First-principles data

MoTaW6 [Cmmm] / BLYP / mean atomic volume: 16.9 A^3/atom
NbW [Fd-3m] / DFT (PBEsol) / mean atomic volume: 16.4 A^3/atom
CuInZnZr [F-43m] / PET-MAD-S 1.6 (machine-learned potential) / mean atomic volume: 17.0 A^3/atom
CaOCl [C2/m] / rev-vdW-DF2 / mean atomic volume: 19.4 A^3/atom
TiSi3O8 [P-4] / DFT (PBEsol) / mean atomic volume: 17.3 A^3/atom
Hf3Pd8Zr [Immm] / r2SCAN meta-GGA / mean atomic volume: 16.9 A^3/atom
N3WY [Pm], biaxial ε∥ = -1.2%, (001) plane / DFT (PBEsol) / mean atomic volume: 14.7 A^3/atom
N2SrTi [R-3m] / r2SCAN meta-GGA / mean atomic volume: 12.7 A^3/atom
Nb3Pd2 [I4/mmm] / PET-OMat-S (machine-learned potential) / mean atomic volume: 16.9 A^3/atom
Se4Te2W3 [P-3m1] / vdW-DF2 / mean atomic volume: 25.7 A^3/atom
NiCuIn4 [P4/mmm] / OFR2 / mean atomic volume: 19.7 A^3/atom
AlCoHfIr [F-43m] / PET-OMat-S (machine-learned potential) / mean atomic volume: 15.0 A^3/atom
inverse Heusler Mn2FeAl [F-43m] / HSE06 hybrid DFT (remark: doubtful) / mean atomic volume: 15.3 A^3/atom
Ag4Ni [C2/m] / DFT (PBEsol) / mean atomic volume: 15.4 A^3/atom
hafnium disulfide [R-3m], 0.5 GPa / HSE06+D3 / mean atomic volume: 22.7 A^3/atom
Ag3Au3Pt2 [Fmmm] / EAM (force field) / mean atomic volume: 16.1 A^3/atom
BIrMgNi2 [P4/mmm] / PET-OMat-S (machine-learned potential) / mean atomic volume: 12.3 A^3/atom
Al6NiPtRh4 [I4/mmm] / SevenNet-0 (machine-learned potential) / mean atomic volume: 13.6 A^3/atom
HgZn3S2Se2 [Pm], +2% uniaxial strain along [100] / MACE-MPA-0 (machine-learned potential) / mean atomic volume: 23.8 A^3/atom
cubic spinel germanium nitride, 5 GPa / r2SCAN meta-GGA / mean atomic volume: 9.7 A^3/atom
NiAs-type niobium monosulfide [P63/mmc], biaxial ε∥ = -1.5%, (10-10) plane / HISS / mean atomic volume: 14.9 A^3/atom [experimental value: unstrained NbS (P63/mmc): volume = 15.42 Å³/atom (diffraction)]
Al3Co2 [P-3m1] / AM05 / mean atomic volume: 13.4 A^3/atom
rock-salt cadmium sulphide / DFT-LDA / mean atomic volume: 19.5 A^3/atom [experimental value: CdS (F-43m): volume = 24.81 Å³/atom (diffraction)]
silicon diselenide [I-42d] / PET-OMAD-S (machine-learned potential) / mean atomic volume: 25.4 A^3/atom [experimental value: SiSe2 (Ibam): volume = 28.28 Å³/atom (diffraction)]
zinc-blende ZnS [F-43m], -0.5% biaxial strain in the (111) plane / r2SCAN meta-GGA / mean atomic volume: 19.4 A^3/atom [experimental value: unstrained ZnS (F-43m): volume = 19.78 Å³/atom (diffraction)]
Al5IrNi2Ru2 [P4mm], uniaxial strain ε = +1.5% along [100] / PET-OMat-S (machine-learned potential) / mean atomic volume: 13.1 A^3/atom
BrClO4Pb2Sb2 [Amm2], uniaxial strain ε = -1.6% along [001] / DFT (PBEsol) / mean atomic volume: 18.8 A^3/atom
CuPS3 [P42/mnm], at 8 GPa / HSE06 hybrid DFT / mean atomic volume: 17.7 A^3/atom
Ca3SSe2 [P-3m1], 1 GPa / r2SCAN meta-GGA / mean atomic volume: 24.8 A^3/atom
PtTiZr [P4/nmm] / AM05 / mean atomic volume: 17.5 A^3/atom
Ga3PBi2 [P3m1] / GAM / mean atomic volume: 30.9 A^3/atom
BaCaCdSb2 [Cmc21] / r2SCAN meta-GGA / mean atomic volume: 33.5 A^3/atom